DFT results

TaWN2 (space group Pmm2), O substituting for N (site 2 of 6), 8.33% O by GGA-PBE -> density of states within about 0.4 eV of the Fermi energy 0.414 states/eV per atom
Ru2CoPt4Ge2Si2 (space group P3m1, No. 156) by GGA-PBEsol -> heat of formation -0.26 eV/atom
Pb6SSe2Te3 (space group C2/m, No. 12), (010) surface plane, 6.6 Å film by GGA-PBEsol -> computed band gap 0.00 eV
WSSe (space group P-3m1), Cl substituting for S, 1 in 8 by optB88-vdW (remark: doubtful) -> net μ_spin per cell 0.237 Bohr magnetons, maximum local spin moment 0.047 Bohr magnetons
Sc2Te3 (scandium telluride) (space group R-3m, No. 166), 2D slab, 2 layers by DFT-LDA -> ionization potential (IP) 5.39 eV
L12 Pd3Pt (space group Pm-3m, No. 221) by DFT-LDA -> computed band gap 0.00 eV
InTe (indium telluride) (space group R3m, No. 160) by PBEsol+D3(BJ) -> heat of formation -0.23 eV/atom; vs measured: InTe (I4/mcm): formation enthalpy -71.2 kJ/mol (298.15 K, direct synthesis in a calorimetric bomb)
cubic Laves phase HfW2 by r²SCAN -> cell parameter a 7.587 Å; vs measured: a = 7.571 Å (diffraction)
NaHS (space group P21/m, No. 11), (100) surface plane, 11.3 Å film by GGA-PBEsol -> ionization potential (IP) 4.98 eV
intermetallic Ni3Sn (space group Pmmn, No. 59), (100) surface plane, 6.3 Å film by DFT-LDA -> computed band gap 0.00 eV; vs measured: bulk Ni3Sn (P63/mmc): band gap 0 eV (metallic, no gap)
Fe3InC (iron indium carbide) (space group Pm-3m, No. 221) by GGA-PBE -> magnetic moment 0.66 Bohr magnetons per atom
C54 TiSi2 by GGA-PBE -> V/N 14.2 Å^3/atom; vs measured: volume 14.14 Å³/atom (diffraction)
ZrTi2N3 (zirconium titanium nitride) (space group P-3m1, No. 164), (10-10) surface plane, 10.6 Å film by PET-OMAD-S (machine-learned potential) -> surface energy 2.95 J m⁻²
Ti2HfCN2 (space group P-3m1, No. 164), (10-10) surface plane, 10.6 Å film by MACE-MPA-0 (machine-learned potential) -> surface energy 2.94 J m⁻²
MnP-type MoAs (space group Pnma, No. 62), (100) surface plane, 9.1 Å film by GGA-PBE -> mean nearest-neighbour distance 2.550 Å, slab thickness d between the centres of the outermost atoms 8.173 Å, separation of the closest pair of atoms 2.511 Å
HfWCGe (space group R3m), B substituting for C, 1 in 7 by GGA-PBEsol -> density of states within about 0.4 eV of the Fermi energy 0.408 states/eV per atom
CrSiTe3 (space group R-3, No. 148), 2D slab, 1 layer by PBE+D3(BJ) -> mean nearest-neighbour distance 2.523 Å, thickness d from the bottommost to the topmost atom 3.459 Å, cell parameter a 6.732 Å
HfZrCoNi3Si4 (space group P2, No. 3) by r²SCAN -> magnetic moment 0.14 Bohr magnetons per atom
InI (space group Cmcm), (001) surface, 11.7 Å film by GGA-PBE -> surface energy 0.12 J m⁻²
beta-Cu2P2O7 (space group C2/m), (110) surface, 10.4 Å film by r²SCAN -> magnetic moment 0.18 Bohr magnetons per atom
intermetallic LiMg2Pt (space group Fm-3m, No. 225), (110) surface plane, 4.5 Å film by r²SCAN -> computed band gap 0.00 eV
HfSiO4 (space group P63mc, No. 186) by GGA-PBEsol -> V/N 23.0 Å^3/atom; vs measured: HfSiO4 (I41/amd): volume 10.73 Å³/atom (diffraction)
hexagonal GaS, 2D slab, 2 layers by PBE+D3(BJ) -> cleavage energy E_cl 0.29 J m⁻²
TaSiC2 (space group P3m1), V substituting for Ta (site 2 of 2), 12.5% V by GGA-PBEsol -> density of states within about 0.4 eV of the Fermi energy 0.268 states/eV per atom
Co, film with its surfaces parallel to the (0001) planes, about 14 Å thick, with Fe for the outermost Co by r²SCAN -> magnetic moment 2.09 Bohr magnetons per atom
Si2Ge5C (space group P3m1, No. 156), neutral germanium vacancy defect (site 2 of 5), 32-atom cell, from the pure elements by GGA-PBEsol -> formation energy E_f 1.48 eV
LaScNb2O8 (lanthanum scandium niobium oxide) (space group Cm, No. 8) by r²SCAN -> hole effective mass m_h* harmonically averaged over directions 3.464 mₑ
Cd4HgTe5 (cadmium mercury telluride) (space group I-4, No. 82), (100) surface plane, 10.3 Å film by PBE0@PBE -> computed lowest direct bandgap 2.375 eV; vs measured: bulk Cd4HgTe5 (alloy, F-43m): band gap 1.05 eV (300 K, optical transmission)
Al2PSb (space group P3m1), (11-20) surface, 10.2 Å film by r²SCAN -> ionization potential (IP) 5.16 eV
intermetallic CoAl (space group C2/m, No. 12), neutral aluminum vacancy defect, 36-atom cell, Al-rich by GGA-PBEsol -> formation energy E_f 2.96 eV
WP2 (tungsten phosphide) (space group C2/m, No. 12) by GGA-PBEsol -> density of states within about 0.2 eV of the Fermi energy 0.268 states/eV per atom
anticotunnite Cs2Se by CHGNet 0.3.0 (machine-learned potential) -> V/N 47.2 Å^3/atom